First-principles data

- tetragonal HfTaNi (P4/mbm): r2SCAN, Reuss's bound at 300 K r2SCAN Reuss-averaged bulk modulus at 300 K 173.9 GPa
- monoclinic YRhB2O6 (C2/c): r2SCAN, Reuss's bound at 300 K r2SCAN Reuss-averaged bulk modulus at 300 K 208.9 GPa
- monoclinic LaMoBO6 (P21): r2SCAN, Reuss's bound at 300 K r2SCAN Reuss-averaged bulk modulus at 300 K 91.3 GPa
- 2H-tungsten disulfide: r2SCAN+rVV10, Reuss's bound at 300 K r2SCAN Reuss-averaged bulk modulus at 300 K 32.7 GPa; vs experiment: bulk modulus = 61 GPa
- ZrSn2O6 (P42/mnm): r2SCAN, Reuss's bound at 300 K r2SCAN Reuss-averaged bulk modulus at 300 K 199.7 GPa
- monoclinic YAgO2 (P21/c): r2SCAN, Reuss's bound at 300 K r2SCAN Reuss-averaged bulk modulus at 300 K 112.0 GPa
- LuAP perovskite: r2SCAN, Reuss's bound at 300 K r2SCAN Reuss-averaged bulk modulus at 300 K 212.5 GPa
- trigonal Li3Pd2Tl4 (P-3m1): r2SCAN, Reuss's bound at 300 K r2SCAN Reuss-averaged bulk modulus at 300 K 50.0 GPa
- kotulskite (palladium monotelluride): r2SCAN, Reuss's bound at 300 K r2SCAN Reuss-averaged bulk modulus at 300 K 97.8 GPa
- SrFe2O4 (P21): r2SCAN, Reuss's bound at 300 K r2SCAN Reuss-averaged bulk modulus at 300 K 56.9 GPa
- orthorhombic praseodymium borate (Pnma): r2SCAN, Reuss's bound at 300 K r2SCAN Reuss-averaged bulk modulus at 300 K 110.2 GPa
- cubic magnesium orthosilicate (Fd-3m): r2SCAN, Reuss's bound at 300 K r2SCAN Reuss-averaged bulk modulus at 300 K 183.2 GPa; vs experiment: bulk modulus = 184 GPa (spinel, 300 K)
- triclinic KNa4Ca4(AsO4)4F (P1): r2SCAN, Reuss's bound at 300 K r2SCAN Reuss-averaged bulk modulus at 300 K 62.3 GPa
- FeB-type manganese monoboride (Pnma): r2SCAN, Reuss's bound at 300 K r2SCAN Reuss-averaged bulk modulus at 300 K 247.7 GPa
- tetragonal Cu4Zn (I4/m): r2SCAN, Reuss's bound at 300 K r2SCAN Reuss-averaged bulk modulus at 300 K 140.8 GPa
- monoclinic PdGeO4 (P2/m): r2SCAN, Reuss's bound at 300 K r2SCAN Reuss-averaged bulk modulus at 300 K 214.4 GPa
- calcite-type ScBO3 (R-3c): r2SCAN, Reuss's bound at 300 K r2SCAN Reuss-averaged bulk modulus at 300 K 164.4 GPa; vs experiment: bulk modulus = 166 GPa (synchrotron powder XRD in a diamond anvil cell at room temperature)
- tetragonal CrNiAl2 (P4/mmm): r2SCAN, Reuss's bound at 300 K r2SCAN Reuss-averaged bulk modulus at 300 K 117.3 GPa
- orthorhombic CaNiO3 (Cmcm): r2SCAN, Reuss's bound at 300 K r2SCAN Reuss-averaged bulk modulus at 300 K 166.0 GPa
- cubic Dy3Mg13 (Pm-3m): r2SCAN, Reuss's bound at 300 K r2SCAN Reuss-averaged bulk modulus at 300 K 39.6 GPa